## trigonal InBNP [No. 156]
PBE results
remark: doubtful
elastic stiffness coefficient c44: 48.82 GPa
ν_H: 0.252
longitudinal sound velocity v_l (polycrystalline): 6.675 km s⁻¹
polycrystalline shear wave velocity: 3.841 km s⁻¹
elastic-constant Debye temperature T_D: 524.1 K

## BaSrZr2O6 [P4/mmm]
rigid-ion Morse (force field) results
volume: 15 Å3/atom

## MnP-type PtGe [Pnma]
r2SCAN results
crystal density: 13.53 g/cm^3
mean nearest-neighbour (NN) spacing: 2.485 Å
cell length a: 5.777 Å
b-axis lattice constant: 3.705 Å
unit-cell parameter c: 6.141 Å
average distance from the Pt site to its 10 nearest neighbors: 2.752 Å
measured: a = 5.732, b = 3.701, c = 6.088 Å (diffraction, on the paper's own axes)

## tetragonal Zr2CN [No. 123], under uniaxial strain of +3% in the [001] direction, other dimensions fixed
PBE results
lowest Γ-point phonon frequency excluding acoustic modes (imaginary reported as negative): 199.6 cm^-1

## NaIn [Fd-3m]
LDA results
theoretical band gap E_g: 0.0 eV

## tetragonal PbZnSnSe4 [No. 82]
PBEsol results
theoretical band gap E_g: 0.5 eV

## D023 Pd3In, initial structure: I4/mmm, variant 1
PBEsol results
elastic stiffness coefficient c44: 90.97 GPa
ν_H: 0.352
longitudinal sound velocity v_l (polycrystalline): 4.647 km s⁻¹
polycrystalline shear wave velocity: 2.219 km s⁻¹
elastic-constant Debye temperature T_D: 297.1 K

## monoclinic AuCuIn2O4 [No. 12], uniaxial strain ε = -1.6% along [100]
PBEsol results
E_strain: 2.205 meV per atom
σ (uniaxial, tension positive): -2.845 GPa

## monoclinic Mg3Hg3S4Se2 [No. 8]
SevenNet-l3i5 (machine-learned potential) results
volume: 23 Å3/atom

## ErCo2Zn2 [P4/nmm]
PBE results
E_form: -0.1 eV atom⁻¹

## hexagonal SnZnSSe [No. 187]
PET-MAD-S 1.6 (machine-learned potential) results
remark: doubtful: it includes the strain energy of another functional's geometry
E_form: -0.6 eV atom⁻¹

## cubic InAlO3 [No. 221], at 2 GPa
revPBE results
volume: 10 Å3/atom